Computed values

DFT (PBEsol) run on Zr2TiCu (P4/mmm) finished: B_0 = 117 GPa
SCAN+rVV10 run on NbNi6Al (P-6m2) (remark: doubtful: it includes the strain energy of another functional's geometry) finished: heat of formation = -0.35 eV atom⁻¹
optB88-vdW run on LiTaSe2 (P-6m2) finished: heat of formation = -0.97 eV atom⁻¹
SCAN run on CsRbS (R-3m) (remark: doubtful) finished: reciprocal of the direction-averaged inverse hole effective mass = 2.747 m_e
MACE-MPA-0 (machine-learned potential) run on TaNiSi (F-43m), at 10 GPa finished: lowest zone-center optical phonon frequency (negative if imaginary) = 217.4 cm-1
HSE06+D3(BJ) run on SnWS4 (P-6m2) (remark: without LO-TO splitting) finished: highest-frequency Γ mode without LO–TO splitting = 432 cm-1
optB88-vdW run on MgHfNi2 (Fm-3m) finished: lowest zone-center optical phonon frequency (negative if imaginary) = 135.2 cm-1
PET-OMat-S (machine-learned potential) run on Ca2AsN3 (Cmc2_1) finished: heat of formation = -0.66 eV atom⁻¹
HSE06 hybrid DFT run on TiP4 (C2/m) finished: computed band gap E_g = 0.00 eV
WC run on Ni3In (Pm-3m), under uniaxial strain of +1.2% in the [001] direction finished: D(E) averaged from about 0.2 eV below to about 0.2 eV above E_F = 1.031 states/eV per atom, average band velocity magnitude at E_F = 2.306 10⁵ m/s, electron spin polarization in an energy window around E_F = -47.61 %, largest local spin magnetic moment μ_spin = 0.258 μB
r2SCAN meta-GGA run on TiCuAg (P6_3/mmc) finished: computed band gap E_g = 0.00 eV
DFT-LDA run on CsClF6 (R-3), -1.6% (0001) biaxial strain finished: average volume per atom = 14.9 Å3/atom
DFT (PBEsol) run on Ba2MgS3 (P-3m1) finished: elastic Debye temperature θ_D = 261.1 K
r2SCAN meta-GGA run on Nb5W3 (R32) finished: average volume per atom = 17.6 Å3/atom
r2SCAN meta-GGA run on Rb4SeSO6 (P3m1) finished: heat of formation = -1.72 eV atom⁻¹
WC run on Pb2LaNbO6 (I4/m), fixed Ba2LaNbO6 cell finished: computed band gap E_g = 1.54 eV
DFT (PBEsol) run on MnPd5 (Cmmm) (remark: without LO-TO splitting) finished: highest-frequency Γ mode without LO–TO splitting = 224 cm-1
PET-OMAD-S (machine-learned potential) run on fcc elemental silver, +1.5% biaxial strain parallel to (110), zero out-of-plane strain finished: energy difference ΔE with respect to the unstrained lattice = 5.423 meV/atom, mean in-plane stress σ_∥ (positive = tensile) = 3.422 GPa
PET-OMat-S+D3(BJ) (machine-learned potential) run on zinc-blende GaAs (F-43m), +3.6% uniaxial strain along [111], other dimensions held finished: energy difference ΔE with respect to the unstrained lattice = 12.02 meV/atom, uniaxial normal stress (compression negative) = 4.524 GPa
r2SCAN meta-GGA run on Ta3GaC (Cmcm) finished: average volume per atom = 14.6 Å3/atom
HSE06 hybrid DFT run on KLu2NbO6 (R3) finished: B_0 = 125 GPa
SevenNet-0 (machine-learned potential) run on Ca2Cu2SiGe (P-6m2) finished: lowest zone-center optical phonon frequency (negative if imaginary) = 72.51 cm-1
DFT (PBEsol) run on scheelite-type calcium molybdate (I4_1/a), -2% (001) biaxial strain finished: computed band gap E_g = 3.38 eV; vs experiment: unstrained CaMoO4 (I41/a): band gap 4.76 eV (single crystal, optical absorption edge)
PET-OMat-S (machine-learned potential) run on ordered In0.25Al0.75Sb0.25As0.75 (P3m1) finished: average volume per atom = 26.6 Å3/atom